First-principles data

Ag2Te (F-43m), at 1 GPa
functional: revPBE
remark: doubtful: the average over energy may be far from the value at the Fermi level itself, and can even change the other way
electronic density of states near the Fermi level (within about 0.2 eV): 0.100 states/eV per atom

MgAg2GeTe4 (I-4)
functional: PET-MAD-S 1.6 (machine-learned potential)
remark: without LO-TO splitting
maximum zone-center phonon frequency (no LO-TO splitting): 256 cm-1

tungsten sulfoselenide (P-3m1, no. 164), +2.4% [1-100] uniaxial strain, lateral dimensions fixed
functional: PET-OMat-S+D3(BJ) (machine-learned potential)
ΔE vs. the undeformed cell: 6.786 meV per atom
uniaxial normal stress (compression negative): 4.745 GPa

AgCd (P-6m2, no. 187)
functional: CHGNet 0.3.0 (machine-learned potential)
bulk elastic modulus: 57 GPa

InGaPAs (I212121), -1% uniaxial strain along [010]
functional: DFT (PBEsol)
cell volume per atom: 23.9 Å^3/atom

3R-molybdenum diselenide (R3m, no. 160), biaxially strained by -3% in the (0001) plane
functional: PBE+D3(BJ)
calculated smallest valence-to-conduction band gap at the same k-point: 1.516 eV
observed: unstrained MoSe2 (P63/mmc): smallest direct gap 1.47 eV (single crystal, optical absorption)

ordered CdS0.5Se0.5 (Cm, no. 8), Cm-ordered, unlike-pair fraction 56%
functional: PET-OMAD-S (machine-learned potential)
ΔEf: -0.60 eV/atom

FePtNi6 (Pmm2), +1.5% biaxial strain in the (001) plane
functional: DFT (PBEsol)
electronic density of states near the Fermi level (within about 0.2 eV): 1.294 states/eV per atom
near-EF spin polarization: -69.65 %
highest spin moment of any atom: 2.877 Bohr magnetons
ΔE vs. the undeformed cell: 5.532 meV per atom
half-trace of the in-plane stress tensor (compression negative): 5.166 GPa

tin(II) sulfide (Pnma, no. 62)
functional: DFT (PBEsol)
a-axis length: 11.12 angstrom
unit-cell edge length b: 3.986 angstrom
lattice constant c: 4.228 angstrom
crystallographic density Dx: 5.346 g/cm³
mean nearest-neighbour distance: 2.629 angstrom
minimum first-shell coordination distance d_min of S: 2.629 angstrom
observed: a = 11.19, b = 3.98, c = 4.33 Å (295 K, synchrotron powder XRD, on the paper's own axes), density 5.08 g/cm³ (288 to 298 K)

SbAlNP (P3m1, no. 156), at the lattice parameters of GaAlNP
functional: DFT (PBEsol)
remark: without LO-TO splitting
maximum zone-center phonon frequency (no LO-TO splitting): 689 cm-1

TmHg (Pm-3m, no. 221)
functional: r2SCAN meta-GGA
cell volume per atom: 25.1 Å^3/atom
observed: volume 23.96 Å³/atom (diffraction)

Sr4Bi3 (I-43d, no. 220), under uniaxial strain of -1.2% in the [111] direction
functional: DFT (PBEsol)
calculated energy gap: 0.00 eV